Calculated properties

| compound | symmetry | system | functional | result | expt. |
|---|---|---|---|---|---|
| PbSiO3 | Pm-3m | -4.5% biaxial strain in the (001) plane | DFT-r2SCAN | E_strain 41.61 meV/atom; ⟨σ∥⟩ (tension positive) -15.73 GPa | - |
| Sc4BiSb3Se4 | I4mm | - | DFT-r2SCAN | cell volume per atom 24.7 Å3/atom | - |
| ordered Ba0.5Sr0.5Te | P4/mmm, #123 | -2% strain applied along the [001] axis | WC | E_strain 4.511 meV/atom; uniaxial tensile stress (negative in compression) -1.943 GPa | - |
| BaSrZn2Sn2 | P-3m1 | - | DFT-HSE06 | K0 39 GPa | - |
| Cd3GeN | Pm-3m, #221 | - | DFT-r2SCAN | density of states within about 0.2 eV of the Fermi energy 0.476 states/eV per atom | - |
| La5PdSn2 | I4/mmm | - | DFT-PBEsol | ΔHf -0.52 eV/atom | - |
| CaLaPdCu | Amm2 | - | PBEsol+SOC | density of states within about 0.2 eV of the Fermi energy 0.701 states/eV per atom; average Fermi velocity 3.769 10⁵ m/s | - |
| SC16 GaAs | Pa-3, #205 | +3% strain applied along the [001] axis | DFT-r2SCAN | cell volume per atom 21.5 Å3/atom | unstrained GaAs (F-43m): volume = 22.59 Å³/atom (diffraction) |